Q: What does DD-PBE0 give for ScAlO3 (Pmn21) (on the lattice of GaAlO3)?
A: The calculated minimum direct band gap is 6.691 eV.

Task: estimate the r2SCAN result for CaHfN2 (I-42d).
Answer: calculated minimum direct band gap 3.107 eV

Q: What does HSE06 give for Mg3ZnSeTe3 (Cm) (+1.5% biaxial strain in the (100) plane)?
A: The calculated minimum direct band gap is 2.468 eV, the E<sub>strained</sub> − E<sub>unstrained</sub> is 3.271 meV atom⁻¹ and the mean biaxial stress (tension positive) is 1.121 GPa.

Task: estimate the GW (G₀W₀@PBEsol) result for dehydroxylated pyrophyllite (Al<sub>2</sub>Si<sub>4</sub>O<sub>11</sub>) (P-1) (+0.75% biaxial strain in the (001) plane).
Answer: calculated minimum direct band gap 7.177 eV

Task: estimate the PBE0 result for MgCd2HgTe4 (Pm).
Answer: calculated minimum direct band gap 1.924 eV, modulus of rigidity (Hill average) 14.68 GPa, polycrystalline Young's modulus (Hill) 39.21 GPa, Poisson's ratio from the Hill-averaged bulk and shear moduli 0.335, longitudinal sound velocity v<sub>l</sub> (polycrystalline) 3.220 km s⁻¹ and polycrystalline transverse sound velocity 1.602 km s⁻¹

Task: estimate the r²SCAN+rVV10 result for PtSe2 (R-3m).
Answer: calculated minimum direct band gap 0.921 eV

Task: estimate the r²SCAN+rVV10 result for Cd<sub>6</sub>S<sub>3</sub>Se<sub>2</sub>Te (P3m1).
Answer: calculated minimum direct band gap 0.301 eV

Task: estimate the DD-r²SCANH result for potassium metagallate (P-3m1).
Answer: calculated minimum direct band gap 6.622 eV

Task: estimate the HSE06 result for Sr2CN2F2 (P-3m1) (-1% uniaxial strain along [1-100]).
Answer: calculated minimum direct band gap 4.985 eV, E<sub>strained</sub> − E<sub>unstrained</sub> 0.374 meV atom⁻¹ and σ (uniaxial, tension positive) -0.707 GPa

Task: estimate the LDA result for ordered BeSnP<sub>0.5</sub>As<sub>1.5</sub> (C2) (-1.5% biaxial strain in the (001) plane).
Answer: calculated minimum direct band gap 0.740 eV

Q: What does LDA give for Pb5SnTe6 (P-3m1)?
A: The calculated minimum direct band gap is 0.558 eV.

Task: estimate the HSE06+D3(BJ) result for HfPtSSe<sub>3</sub> (P3m1).
Answer: calculated minimum direct band gap 1.716 eV

Q: What does r2SCAN give for Cs<sub>2</sub>Rb<sub>2</sub>BeAsP (R3m) (+2.25% biaxial strain in the (0001) plane)?
A: The calculated minimum direct band gap is 1.243 eV.

Q: What does PBE0 give for Ag<sub>2</sub>ZnSiTe<sub>4</sub> (I-42m)?
A: The calculated minimum direct band gap is 1.524 eV.

Experimentally, PbBr2 (Pnma) has an optical gap of 3.93 eV (8 K, two-photon excitation spectroscopy).
Task: estimate the rev-vdW-DF2 result for plumbous bromide (P3m1).
Answer: calculated minimum direct band gap 2.421 eV

Q: What does RS-DDH give for ScAl2N3 (I-4m2) (-0.75% uniaxial strain along [100])?
A: The calculated minimum direct band gap is 3.855 eV.

Task: estimate the WC result for BaMgSbF (P4/nmm).
Answer: calculated minimum direct band gap 1.164 eV

Q: What does WC give for CsGaC<sub>2</sub>S<sub>6</sub> (R-3)?
A: The calculated minimum direct band gap is 0.960 eV.

Task: estimate the HSE06 result for MgZn4Te2Se3 (Cm).
Answer: calculated minimum direct band gap 2.213 eV

Measurements on unstrained ZnO (wurtzite, P63mc) find a band gap of 3.4 eV (300 K).
Task: estimate the HSE03 result for rock-salt zinc monoxide (Fm-3m) (+5.4% shear strain between [110] and [001]).
Answer: calculated minimum direct band gap 3.395 eV

Task: estimate the HSE06@PBE result for C54 RuAl<sub>2</sub> (at 2 GPa).
Answer: calculated minimum direct band gap 1.758 eV

Task: estimate the r²SCAN+rVV10 result for InGaAl₂N₃As (No. 8).
Answer: calculated minimum direct band gap 0.904 eV

Q: What does OFR2 give for MgSb4O8 (P-1)?
A: The calculated minimum direct band gap is 1.983 eV.

Task: estimate the DSH result for Sr<sub>2</sub>CdO<sub>3</sub> (Imm2) (+1.6% biaxial strain in the (001) plane).
Answer: calculated minimum direct band gap 4.197 eV